Computed values

* InGa6As6Sb (space group R3m), at 8 GPa: SOGGA (remark: doubtful: the gap is so narrow that the bands may be crossed or inverted) calculated minimum vertical band gap 0.096 eV
* CrSn2 (space group P6_222), biaxially strained by +1.5% in the (0001) plane: SevenNet-0 (machine-learned potential) volume per atom 22 Å³/atom; vs experimental value: unstrained CrSn2 (Fddd): volume 19.68 Å³/atom (diffraction)
* V4InAlC2 (space group P-6m2), at 3 GPa: PBEsol volume per atom 12 Å³/atom
* MgSnBi2 (space group I-42d): r2SCAN calculated bandgap 0.0 eV
* WSnO4 (space group Pnna): r2SCAN (remark: doubtful: it includes the strain energy of another functional's geometry) formation enthalpy -2.0 eV atom⁻¹; vs experimental value: WSnO4 (phase not stated): formation enthalpy -1163 kJ/mol (298 K)
* Hf3Fe2Cu (space group P4/mmm): PBEsol formation enthalpy -0.3 eV atom⁻¹
* C18H4F4N4S4 (space group P-1), at 2 GPa: r2SCAN+SOC (remark: doubtful) me* 0.88 mₑ
* CuPdAu7 (space group P-31m): PBEsol formation enthalpy 0.0 eV atom⁻¹
* HfNbCGe (space group P-3m1): r2SCAN unit cell dimension a 3.268 angstrom, length of lattice vector c 13.01 angstrom, density ρ 9.825 g/cm³, average distance from each atom to its closest neighbor 2.367 angstrom, shortest Ge nearest-neighbour distance 2.748 angstrom, largest Ge–ligand distance in the first coordination shell 2.820 angstrom
* Y2HfScZn12 (space group P-6m2): PBEsol reflectance at 589 nm 57.94 %, refractive index at a wavelength of 589 nm 2.177, extinction coefficient at 589 nm 3.257, refractive index at a wavelength of 193 nm 1.054, extinction coefficient at 193 nm 2.424
* In3Ag2Co2Sb3 (space group P3m1): r2SCAN volume per atom 21 Å³/atom
* ordered K0.5Na0.5SrCl3 (space group R3), biaxially strained by -2.4% in the (10-10) plane: OFR2 me* 0.45 mₑ
* NbNi2Al8 (space group Immm), +4.5% biaxial strain in the (100) plane, other dimensions held: r2SCAN+rVV10 (remark: doubtful: the average over energy may be far from the value at the Fermi level itself, and can even change the other way) electronic DOS in a window of about ±0.4 eV centered on the Fermi energy 0.305 states/eV per atom
* Ag2Cu5 (space group I4/mmm), initial structure: I4/mmm: PBEsol (remark: without LO-TO splitting) highest phonon wavenumber at q = 0 (without LO–TO splitting) 247 cm^-1
* Nb8Re (space group I4/mmm), at p = 4 GPa: HSE06 calculated bandgap 0.0 eV
* ordered AgInSe1.25S0.75 (space group P1), biaxially strained by -1% in the (001) plane: sX-LDA calculated bandgap 1.2 eV